First-principles data

[rVV10] MoSeTe in R3m, sheet, 2 layers: calculated direct band gap = 0.880 eV
[WC] PbSO3 in P21/m: calculated direct band gap = 3.120 eV
[HSE06@PBE] Sb2Se3 in Pnma: calculated direct band gap = 1.245 eV; vs experiment: smallest direct gap 1.22 eV
[hybrid DFT (HSE06)] HfTiO4 in P-421m, (100) surface, 9.5 Å film: calculated direct band gap = 4.564 eV
[revPBE+D3(BJ)] IInTe in P21/c, 2D sheet, 2L: calculated direct band gap = 1.518 eV
[LAK] galena (PbS) in Fm-3m, (110) surface, 10.6 Å film: calculated direct band gap = 0.469 eV; vs experiment: bulk PbS (rocksalt, Fm-3m): smallest direct gap 0.41 eV (300 K)
[DFT (PBEsol)] HfZrO4 in Pc: calculated direct band gap = 4.193 eV
[HSE06@PBE] Pb3SSeTe in I4mm, (110) face, film thickness 9.3 Å: calculated direct band gap = 1.124 eV
[HSE06@PBE] B1 CaSe, (001) face, film thickness 5.9 Å: calculated direct band gap = 3.659 eV; vs experiment: bulk CaSe (Fm-3m): smallest direct gap 4.9 eV
[HSE06@PBE] BeO2Zn in I-42d, (110) face, film thickness 4.6 Å: calculated direct band gap = 4.503 eV
[PBE0@PBE] 24H-CdI2 in P3m1, sheet, 4 layers: calculated direct band gap = 4.128 eV; vs experiment: CdI2 (P63mc): smallest direct gap 3.8 eV (at an unstated temperature, by optical reflectivity, on a single crystal)
[DFT (PBEsol)] Ge, (111) face, H-terminated 9.8 Å slab: calculated direct band gap = 0.448 eV
[hybrid DFT (HSE06)] rhombohedral GeTe, (11-20) face, film thickness 6.3 Å: calculated direct band gap = 1.123 eV
[PBE0@PBE] ordered Mg0.2Zn0.8S in I-4, (100) face, film thickness 4.3 Å: calculated direct band gap = 4.094 eV
[PBE+D3(BJ)] ordered In0.5Ga0.5Se in Pm: calculated direct band gap = 0.469 eV
[hybrid DFT (HSE06)] Al2NP in P3m1, (11-20) face, film thickness 6.9 Å: calculated direct band gap = 2.420 eV
[TPSS] MgZn3S2Se2 in P3m1, (11-20) surface, 9.8 Å film: calculated direct band gap = 2.532 eV
[rSCAN] zinc-blende AlP, (110) face, film thickness 9.7 Å: calculated direct band gap = 1.567 eV; vs experiment: bulk AlP (F-43m): smallest direct gap 3.62 eV
[DFT (r2SCAN)] F6RbSb in R-3, (11-20) face, film thickness 11.6 Å: calculated direct band gap = 6.298 eV
[RPBE+D3] S2Sn in I-42d: calculated direct band gap = 1.816 eV; vs experiment: S2Sn (CdI2 type, P-3m1): smallest direct gap 2.88 eV (single crystal, forbidden direct transitions, optical absorption)
[DFT (PBEsol)] O2Zr in Pca21, (100) face, film thickness 13.3 Å: calculated direct band gap = 3.594 eV; vs experiment: bulk O2Zr (monoclinic, P21/c): smallest direct gap 5.3 eV (electron energy loss spectroscopy)
[DFT (PBE)] wurtzite-derived N2SiZn, (100) face, film thickness 13.1 Å: calculated direct band gap = 2.222 eV
[DFT (r2SCAN)] 6H-SZn in P63mc, (10-10) face, film thickness 7.7 Å: calculated direct band gap = 1.416 eV; vs experiment: bulk SZn (6H, P63mc): band gap 3.84 eV
[HSE06@PBE] GaNbO4 in C2/m, (110) surface, 10.8 Å film: calculated direct band gap = 5.463 eV
[HSE06@PBE] Hf2S6Zr in C2/m: calculated direct band gap = 1.967 eV
[DFT (r2SCAN)] Al3InAsSb3 in R3m, (11-20) surface, 13.0 Å film: calculated direct band gap = 0.555 eV
[vdW-DF2] MgO3Si, thin (100)-oriented layer, approximately 10 Å thick, indexed in the ordered unit cell, with Ge on the outermost Si sites: calculated direct band gap = 2.591 eV
[B3LYP] Al3AsIn3P3Sb2 in P31m, (10-10) face, film thickness 12.6 Å: calculated direct band gap = 1.873 eV
[DFT (PBE)] ordered Si1.5Ge0.5C in Imm2, (100) face, film thickness 6.5 Å: calculated direct band gap = 0.573 eV
[DFT (PBE)] WSeTe in P63mc, sheet, 1 layer: calculated direct band gap = 1.487 eV
[HSE06@PBE] ordered Ga0.8Al0.2As in Imm2, (100) face, film thickness 4.0 Å: calculated direct band gap = 2.265 eV; vs experiment: Ga0.8Al0.2As (alloy, F-43m): band gap 1.76 eV (film, low temperature, -400 mV bias, photocurrent onset)
[HSE06@PBE] Ga2InN3 in Cm, (010) face, film thickness 15.0 Å: calculated direct band gap = 1.662 eV